CdCl2-type nickel dichloride by LDA -> net magnetic moment μ 0.0 Bohr magnetons per atom
CdZnSeTe [Pm], +2% biaxial strain in the (001) plane, other dimensions held by PBE -> ⟨d$_{NN}$⟩ 2.630 Å, d$_{min}$(Se–first shell) 2.507 Å, first-shell Se bond distance (max.) 2.718 Å
TiMoB$_4$ [Pmmm] by PBEsol -> N(E) within ~0.2 eV of E$_F$ 0.336 states/eV per atom
silicon ditelluride [P$\bar{3}$m1] by PBE+D3(BJ) -> N(E$_F$) 0.496 states/eV per atom, mean Fermi velocity ⟨v$_F$⟩ 5.443 10⁵ m/s
Al$_4$B$_3$P$_7$ [Cm] by PBE (remark: doubtful) -> electron effective mass 0.34 m0
TaMoCo6 [P-6m2], -2.25% biaxial strain in the (0001) plane by PET-OMat-S (machine-learned potential) -> mean atomic volume 11 Å^3/atom
NbMo [I4$_1$/amd] by WC (remark: doubtful: it includes the strain energy of another functional's geometry) -> energy relative to the ordered Cmmm structure 0.887 meV/atom
Heusler FeCo$_2$Ge by SevenNet-l3i5 (machine-learned potential) -> mean atomic volume 12 Å^3/atom
Cd$_2$Ge$_2$N$_3$Br$_3$ [R3] by r2SCAN -> ρ$_{calc}$ 5.907 g/cm³, ⟨d$_{NN}$⟩ 2.202 Å, lattice constant a 5.762 Å, unit-cell parameter c 19.12 Å, average Br-site bond length (2 nearest neighbors) 2.658 Å
Pb$_5$SSe$_2$Te$_2$ [R3m], +1.2% biaxial strain in the (0001) plane by PBEsol -> hole effective mass (harmonic mean over directions) 0.110 m0, strain energy 1.800 meV/atom, ⟨σ$_∥$⟩ (tension positive) 0.819 GPa
rutile niobium dioxide by r2SCAN -> N(E) within ~0.2 eV of E$_F$ 0.466 states/eV per atom, G$_H$ 106.1 GPa, Young's modulus E in the Hill approximation 280.1 GPa, single-crystal elastic constant C11 354.8 GPa, single-crystal elastic constant C12 263.6 GPa, single-crystal elastic constant C13 177.7 GPa; vs experimental value: NbO2 (tetragonal, I41/a): shear modulus = 97.19 GPa (296 K, Hill average from single-crystal constants, ultrasonic pulse)
Na$_3$LiS$_4$ [P$\bar{3}$m1] by SevenNet-l3i5+D3(BJ) (machine-learned potential) -> mean atomic volume 19 Å^3/atom
CoCuAl$_2$ [P4/mmm] by PBEsol (remark: doubtful: it includes the strain energy of another functional's geometry) -> E$_f$ -0.4 eV atom⁻¹
nickel monoxide [P4$_2$/mmc], -2% uniaxial strain along [100] by LDA -> strain energy 2.887 meV/atom, σ (uniaxial, tension positive) -5.007 GPa
Tl$_2$Ga$_2$SSe$_3$ [P3m1], at 0.5 GPa by PBE+D3(BJ) -> ΔV/V -1.663 %
InGaPAs [C2], C2 order by GFN1-xTB (tight binding) -> mean atomic volume 24 Å^3/atom
rock-salt indium(III) nitride by r2SCAN -> B$_0$ 188 GPa; vs experimental value: bulk modulus = 170 GPa
Na2KSe3 [Amm2] by PBE -> ρ$_{calc}$ 2.988 g/cm³, ⟨d$_{NN}$⟩ 2.787 Å, lattice constant a 5.872 Å, b 14.47 Å, unit-cell parameter c 8.425 Å, avg. 1NN shell distance (Se site) 2.448 Å
CoFe [Pm$\bar{3}$m], +2% uniaxial strain along [111] by PBEsol -> lattice constant a 2.808 Å, ρ$_{calc}$ 8.613 g/cm³, ⟨d$_{NN}$⟩ 2.418 Å, d$_{min}$(Co–first shell) 2.418 Å, first-shell Co bond distance (max.) 2.471 Å, avg. transverse strain ε$_T$ -0.440 %; vs experimental value: unstrained CoFe (wairauite, Pm-3m): a = 2.86 Å, density = 8.23 g/cm³ (calculated from X-ray cell)
Cs2SnGeCl6 [P4/mmm] by r2SCAN+D3(BJ) (remark: doubtful: it includes the strain energy of another functional's geometry) -> E$_f$ -1.6 eV atom⁻¹
Sn$_3$STe$_2$ [I4/mmm] by r2SCAN -> mean atomic volume 30 Å^3/atom
SrCaTiMnO$_6$ [Pmmm], +1.5% biaxial strain in the (001) plane, other dimensions held by PBEsol -> ⟨d$_{NN}$⟩ 2.059 Å, d$_{min}$(Ti–first shell) 1.941 Å, first-shell Ti bond distance (max.) 1.945 Å
MgGeSi$_2$N$_4$ [I$\bar{4}$], at 16 GPa by r2SCAN -> theoretical minimum direct band gap 1.394 eV
hcp elemental silver [P6$_3$/mmc], +0.75% biaxial strain in the (0001) plane by PET-OMat-S (machine-learned potential) (remark: without LO-TO splitting) -> highest phonon wavenumber at q = 0 (without LO–TO splitting) 160 1/cm
Ba$_2$CuTeSe$_6$ [I4/m] by PBEsol -> mean atomic volume 28 Å^3/atom
YInGeSiO$_7$ [P1], -1% biaxial strain in the (001) plane by PBE -> first-shell Ge bond distance (max.) 1.776 Å, ε$_⊥$ (normal to the (001) plane) 0.928 %
Ca$_2$TaPbO$_6$ [P4/mmm], at 2.5 GPa by LDA -> mean atomic volume 14 Å^3/atom
cobalt aluminide [R$\bar{3}$m], -0.5% biaxial strain in the (0001) plane by PBE -> ε$_⊥$ (normal to the (0001) plane) 0.226 %
hcp nickel [P6$_3$/mmc], +3% biaxial strain in the (0001) plane, other dimensions held by PBE -> net magnetic moment μ 0.7 Bohr magnetons per atom; vs experimental value: unstrained Ni (fcc, Fm-3m): saturation moment per atom = 0.6 μB
In2AlSb3 [P-3m1] by SevenNet-l3i5 (machine-learned potential) -> E$_f$ 0.0 eV atom⁻¹
h-TiAl$_2$ by RPBE -> mean atomic volume 16 Å^3/atom; vs experimental value: volume = 16.09 Å³/atom (diffraction)
tungstic oxide [P$\bar{4}$2$_1$m], +2.4% biaxial strain in the (001) plane, other dimensions held by r2SCAN -> theoretical band gap 2.0 eV; vs experimental value: unstrained WO3 (P21/c): band gap = 2.7 eV